First-principles data

Q: What does r2SCAN give for Ba2FeTaO6 (barium iron tantalate) (No. 123) (-0.8% (001) biaxial strain) (remark: not the ground state)?
A: The DOS within ~0.2 eV of EF is 0.161 states/eV per atom, the spin polarisation near the Fermi level is -72.03 %, the largest local spin magnetic moment μ_spin is 3.959 Bohr magnetons, the strain energy is 2.101 meV per atom and the mean in-plane stress σ∥ (positive = tensile) is -2.789 GPa.

Task: estimate the rev-vdW-DF2 result for Rb2HfClBr5 (I4mm).
Answer: atomic volume 32.6 Å3/atom

Q: What does GFN1-xTB (tight binding) give for Nb2MoWSe8 (No. 6) ((001) biaxial strain, ε∥ = +2%, ε⊥ = 0) (remark: doubtful: it relaxed to a cell whose proportions differ from the given one's by over 8%)?
A: The DOS within ~0.4 eV of EF is 0.575 states/eV per atom, the strain energy is 7.072 meV per atom and the mean in-plane stress σ∥ (positive = tensile) is 2.898 GPa.

Q: What does mBEEF give for Ni3P2 (No. 127) (at 6 GPa)?
A: The DOS within ~0.2 eV of EF is 0.246 states/eV per atom.

Task: estimate the HSE06 result for WTa5Al2 (P-4m2).
Answer: formation enthalpy -0.14 eV/atom

Task: estimate the PBEsol result for Rb2TeO4 (rubidium tellurate) (No. 139).
Answer: Debye temperature from elastic wave velocities 339.3 K

Task: estimate the TPSS result for Cu3Au-type PdCu3.
Answer: calculated bandgap energy 0.00 eV
As measured, PdCu3 (Fm-3m) has a band gap of 0 eV (a metal, no gap).

Task: estimate the r2SCAN result for Mg2Zn4Se5Te (No. 8) (-1% (100) biaxial strain).
Answer: atomic volume 24.5 Å3/atom

Q: What does HSE06 give for Co2AlSi2 (No. 164)?
A: The DOS within ~0.2 eV of EF is 0.209 states/eV per atom.

Q: What does SOGGA give for CdHg2ZnTe4 (No. 82) (+1.6% (001) biaxial strain)?
A: The strain energy is 2.146 meV per atom and the mean in-plane stress σ∥ (positive = tensile) is 0.678 GPa.

Q: What does PET-OMat-S (machine-learned potential) give for nickeline (nickel arsenide) (+3% (10-10) biaxial strain)?
A: The minimum optical phonon frequency ω_min at the Γ point (imaginary modes negative) is 106.2 cm^-1.

Task: estimate the r2SCAN-L result for ε-Ag3Sn (Pmmn).
Answer: formation enthalpy 0.02 eV/atom
Measurements on it find a formation enthalpy of -18.8 kJ/mol (extrapolated from measurements at 327 to 427 K, at 298 K, by electromotive force measurements).

Q: What does MVS give for UPTe (No. 139)?
A: The magnetization M is 0.60 μ_B/atom.
In experiments on it, the saturation moment per atom is 0.4567 μB (5 K, spontaneous moment from easy-axis magnetisation).

Q: What does HSE03 give for WSi (P4/nmm)?
A: The DOS within ~0.2 eV of EF is 0.203 states/eV per atom and the mean carrier speed at the Fermi energy is 5.180 10⁵ m/s.

Q: What does DD-RSH-CAM give for B6NP5 (Pmm2) (+3% biaxial strain in the (001) plane)?
A: The onset of the high-absorption region (α ≥ 10/μm) is 4.086 eV, the reflectivity R(λ = 589 nm) is 25.13 %, the 589 nm refractive index is 3.010, the k at 589 nm is 0.029, the 193 nm refractive index is 4.547 and the k at 193 nm is 2.207.

Task: estimate the HSE06 result for Zn2HgS2Te (No. 8) (fixed Cd2HgS2Te cell).
Answer: calculated smallest direct gap 0.993 eV

Task: estimate the HSE06 result for Sc2CoCrO6 (No. 148).
Answer: atomic volume 10.1 Å3/atom

Q: What does r2SCAN give for V3CP (No. 63) ((001) biaxial strain, ε∥ = +1%, ε⊥ = 0)?
A: The DOS within ~0.2 eV of EF is 0.706 states/eV per atom, the strain energy is 3.330 meV per atom and the mean in-plane stress σ∥ (positive = tensile) is 4.714 GPa.

Task: estimate the r2SCAN+D3(BJ) result for alpha-krypton difluoride (at 2 GPa).
Answer: conduction-band effective mass 0.99 m0

Task: estimate the rev-vdW-DF2 result for a 2D slab of PtSeTe.
Answer: work function 5.11 eV

Q: What does SCAN+rVV10 give for MnAl2Ge (No. 63) (-3% (010) biaxial strain)?
A: The DOS within ~0.2 eV of EF is 0.225 states/eV per atom, the spin polarisation near the Fermi level is 42.18 % and the largest local spin magnetic moment μ_spin is 1.146 Bohr magnetons.

Q: What does r2SCAN+D3(BJ) give for SiH3BrClF (Pnma) (remark: doubtful)?
A: The conduction-band effective mass is 3.54 m0.

Q: What does PET-MAD-S 1.6 (machine-learned potential) give for Ba5CuZn4 (No. 123)?
A: The Voigt–Reuss–Hill shear modulus is 14.64 GPa, the VRH Young's modulus is 36.52 GPa, the C11 is 41.25 GPa, the C12 is 15.51 GPa, the C13 is 15.32 GPa and the C33 is 42.31 GPa.

Q: What does TASK give for CdAs2 (cadmium diarsenide) (No. 33)?
A: The conduction-band effective mass is 0.21 m0.
When CdAs2 (I4122) is measured, the electron mass is 0.2 m_e.

Task: estimate the r2SCAN result for beta-molybdenum monoboride (No. 63) (+0.8% [010] uniaxial strain).
Answer: distance from boron to the furthest atom in its first coordination sphere 1.845 Å and mean transverse strain ε_trans -0.224 %

Q: What does HISS+SOC give for WTe3 (No. 63)?
A: The calculated bandgap energy is 0.00 eV.

Q: What does PBEsol give for AlBiS (No. 62)?
A: The DOS within ~0.4 eV of EF is 0.204 states/eV per atom.

Q: What does r2SCAN+rVV10 give for W2S3Se (P3m1)?
A: The calculated smallest direct gap is 1.465 eV.

Q: What does DD-r2SCANH give for GaAl4P4As (No. 82)?
A: The calculated bandgap energy is 2.42 eV.

Q: What does PBEsol give for Pt2NiAgAl8 (P2/m)?
A: The mass density is 7.345 g/cm3, the average nearest-neighbor distance ⟨dNN⟩ is 2.650 Å, the a-axis length is 5.490 Å, the cell length b is 3.870 Å, the unit cell dimension c is 8.594 Å and the conventional unit-cell parameter β is 106.9 deg.

Q: What does TASK give for C8H6Se2 (No. 14) (fixed C8H6S2 cell) (remark: doubtful)?
A: The conduction-band effective mass is 2.34 m0.

Q: What does GLLB-SC give for Mg2SnSiAs4 (No. 82) ((100) biaxial strain, ε∥ = +2%, ε⊥ = 0)?
A: The conduction-band effective mass is 0.12 m0.